formula, symmetry, method, result, experiment
SiTeS, P21/c, r²SCAN, "average sound velocity v_m 1.07 km s⁻¹; maximum speed of sound in any direction 3.43 km s⁻¹; minimum sound velocity over all directions 0.39 km s⁻¹; Z_ac (polycrystalline) 7.0 MRayl; κ_min (Cahill, 300 K) 0.25 W/m·K", -
Sn2Ti5(112) slab, C2/m, r²SCAN, γ_surf 1.38 J/m^2, -
Ta2ZnO6, P42/mnm, r2SCAN+rVV10, B_0 213 GPa, -
calcite-type AlBO3, -, "HSE06, without spin-orbit coupling", calculated photodiode E_g 7.94 eV, -
K2TeOF4, C2/c, r2SCAN+rVV10, atomic volume 17.2 A^3/atom, K2TeOF4 (Cmcm): volume 17.95 Å³/atom (diffraction)
Hf2NbSi2, P4/mbm, "the Boltzmann equation for a metal (r2SCAN, scaled by Ziman's formula, with PBEsol's spin-orbit correction)", "phonon-limited resistivity at 77 K from the Ziman formula (r2SCAN, including any spin-orbit correction) 2.17 uOhm cm", -
TlCsO2, P63/mmc, Boltzmann equation in r2SCAN, "r2SCAN BTE coherent share of κ_lat at 300 K 8.77 %; ratio of κ_L in the most conductive direction to that in the least conductive at 300 K (Boltzmann transport, r²SCAN) 1.59; lattice thermal conductivity along the least conductive direction at 300 K (BTE, r2SCAN) 2.20 W/m·K; average relative linewidth ⟨Γ/ω⟩ at 300 K from the r2SCAN phonon Boltzmann equation 5.61 %; κ_l,avg at T = 300 K (r²SCAN) 3.06 W/m·K", -
BaSCl, Immm, r2SCAN+rVV10, theoretical density 3.55 g/cm3; energy above the lowest-energy combination of other phases 36 meV/atom; cohesive energy 4.53 eV/atom, -